r2SCAN predicts that a Cd-on-Nb substitution (site 2 of 2) in monoclinic Nb6C5 (on 1 of 18 sublattice sites) has an electronic DOS in a window of about ±0.4 eV centered on the Fermi energy of 0.301 states/eV per atom.
WC predicts that an AuSnSbTe3(010) slab [P21/m, no. 11] (d_slab = 8.6 Å) has an E_vac − E_CBM of 4.1 eV.
r2SCAN predicts that a Ta-on-Y substitution in intermetallic YPt2Cu [I4/mmm, no. 139] (on 1 of 8 sublattice sites) has an electronic DOS in a window of about ±0.4 eV centered on the Fermi energy of 0.326 states/eV per atom.
r²SCAN+D3(BJ) predicts that a Pb-on-Nb substitution in 1T-niobium(IV) telluride [P-3m1, no. 164] (Pb doping level: 25%) has an electronic DOS in a window of about ±0.4 eV centered on the Fermi energy of 0.470 states/eV per atom.
optB88-vdW predicts that the (101) surface plane of HfSb2 (hafnium diantimonide) [I4/mcm, no. 140] (d_slab = 9.0 Å) (remark: doubtful: it includes the strain energy of another functional's geometry) has a surface energy per unit area of 0.8 J/m^2.
r2SCAN gives a Cd-on-Al substitution in strontium aluminum silicide Sr3Al2Si2 [C2/m, no. 12] (on 1 of 10 sublattice sites) a substitution energy of 0.2 eV.
PBEsol+DMFT gives an intermetallic CoPt8(110) slab [I4/mmm, no. 139] (d_slab = 17.5 Å) a maximum long-time d-shell magnetic moment in the paramagnetic phase of 1.833 Bohr magnetons and a max. d-shell μ_inst of 2.026 Bohr magnetons.
optPBE-vdW gives In substituting for Pt in K3PtH5 [P4/mbm] (1 in 4) a computed max. energy gap near EF of 2.936 eV and a computed gap between the highest occupied and lowest unoccupied levels of 0.000 eV.
HSE06 gives Sr3AsBi [Pmmn, no. 59] a computed band-gap energy of 1.1 eV.
HISS+SOC gives the (11-20) surface plane of barium copper selenide BaCu2Se2 [P-3m1, no. 164] (d_slab = 6.3 Å) an E_vac − E_CBM of 1.9 eV.
rev-vdW-DF2 predicts that a Hf-on-Ti substitution (next to 2 As, 3 Ga and 10 Ti) in titanium gallium arsenide Ti10Ga3As3 [P-62m, no. 189] (on 1 of 20 sublattice sites) has an electronic DOS in a window of about ±0.4 eV centered on the Fermi energy of 0.789 states/eV per atom.
PET-OMat-S (machine-learned potential) predicts that an intermetallic Zr6IrCu5(010) slab [Cmmm, no. 65] (d_slab = 6.8 Å) (remark: doubtful: the cells may differ in a second way, such as a distortion that only some of them made, so their differences needn't come from the stated change) has a surface energy per unit area of 1.5 J/m^2.
r²SCAN+SOC gives intermetallic Hf3Rh2PdAl3 [P-62m, no. 189] (remark: doubtful: it includes the strain energy of another functional's geometry) a formation energy from the elements of -0.9 eV per atom.
PBEsol gives a Cu-on-Fe substitution in ytterbium iron sulfide Yb2FeS4 [I41/amd, no. 141] (on 1 of 4 sublattice sites) a largest local spin magnetic moment μ_spin of 3.255 Bohr magnetons.
r2SCAN gives CoSi (cobalt monosilicide) [R-3m, no. 166] a polycrystalline transverse sound velocity of 3.554 km s⁻¹ and an elastic Debye temperature θD of 541.0 K. When CoSi (P213) is measured, the Debye temperature is 625 K (single crystal, from elastic constants, from measured low-temperature elastic constants).
LDA predicts that a Ga3Al2P4Sb(010) slab [Cm, no. 8] (d_slab = 3.9 Å) has an E_vac − E_CBM of 3.8 eV.